Calculated properties

RPBE run on Fe2SnGe (P-6m2) finished: magnetic moment = 0.78 μB per atom
LDA run on BiVSe4 (P2/m) (remark: doubtful: the cell's symmetry or starting geometry may have kept it from a lower structure) finished: magnetic moment = 0.00 μB per atom
LDA run on NiPt (R-3m), (11-20) surface, 6.7 Å film finished: magnetic moment = 0.50 μB per atom
PBE run on L12 PdFe3 (No. 221), (111) slab, 6.5 Å film finished: magnetic moment = 2.25 μB per atom
r2SCAN run on MnCoGe2 (P6/mmm) finished: magnetic moment = 0.49 μB per atom
LDA run on ZnMnPCl (No. 160) (remark: not the ground state; doubtful: the k-mesh, or the interpolation on it, may be too coarse) finished: magnetic moment = 1.22 μB per atom
r2SCAN run on Be3Mn (Pm-3m), (111) surface, 5.6 Å film finished: magnetic moment = 0.52 μB per atom
HSE03 run on CoCr3S4Br4, nanosheet finished: magnetic moment = 0.75 μB per atom
PBEsol run on NiFeF4 (No. 65), (010) slab, 10.1 Å film finished: magnetic moment = 1.00 μB per atom
BLYP run on ordered CuAl0.5In0.5F4 (No. 71) finished: magnetic moment = 0.01 μB per atom
PBE run on NiAs-type CrSb finished: magnetic moment = 1.42 μB per atom
PBEsol run on MnAs (Pnma), (100) surface, 8.1 Å film finished: magnetic moment = 1.33 μB per atom
revPBE run on VO2(B), (001) slab, 18.5 Å film finished: magnetic moment = 0.33 μB per atom
LDA run on MnBi2Se2Te2 (R-3m), sheet, 2 layers finished: magnetic moment = 0.71 μB per atom
PBEsol run on BeCoNiGe (F-43m), (110) surface, 7.7 Å film finished: magnetic moment = 0.00 μB per atom
PBE run on Li8SbAsV2O12 (C2) (remark: not the ground state) finished: magnetic moment = 0.17 μB per atom
PBEsol run on FeCrTe2 (No. 164), (10-10) slab, 6.9 Å film finished: magnetic moment = 1.30 μB per atom
PBEsol run on tetragonal FeTe finished: magnetic moment = 1.01 μB per atom
LDA+U run on tolbachite (CuCl2), nanosheet, 4 layers finished: magnetic moment = 0.33 μB per atom
LDA run on FeGa2S4 (P-3m1), sheet, 1 layer finished: magnetic moment = 0.53 μB per atom
PBE run on Sr3Ti2RuO9 (P-3m1) finished: magnetic moment = 0.13 μB per atom
PBEsol run on PdCo (No. 166), (10-10) slab, 3.8 Å film finished: magnetic moment = 1.14 μB per atom
r2SCAN run on VLa3O6 (No. 189) finished: magnetic moment = 0.20 μB per atom
r2SCAN run on MnP2SnSe6, nanosheet finished: magnetic moment = 0.50 μB per atom
PBE run on AlZnMn2 (No. 123), (110) slab, 3.9 Å film finished: magnetic moment = 1.78 μB per atom
PBEsol run on ferrite (Fe), (111) slab, 6.6 Å film finished: magnetic moment = 2.59 μB per atom
PBEsol run on MnFeCo2 (P4mm), (110) surface, 3.4 Å film finished: magnetic moment = 2.43 μB per atom
LDA run on PdFe (No. 166) finished: magnetic moment = 1.57 μB per atom [measured: Fe0.5Pd0.5 (alloy, Fm-3m): saturation moment per atom = 1.604 μB]
r2SCAN run on TiNiAl2 (I4/mmm), (100) surface, 6.5 Å film (remark: doubtful) finished: magnetic moment = 0.34 μB per atom
PBE run on CoFe4, thin (100)-oriented layer, about 11 Å thick ({211} on the underlying cubic axes) finished: magnetic moment = 2.42 μB per atom
r2SCAN run on CdCoIrSi (No. 99), (110) slab, 6.0 Å film finished: magnetic moment = 0.32 μB per atom
PBE run on CoMnP (No. 62), (010) slab, 6.8 Å film finished: magnetic moment = 0.97 μB per atom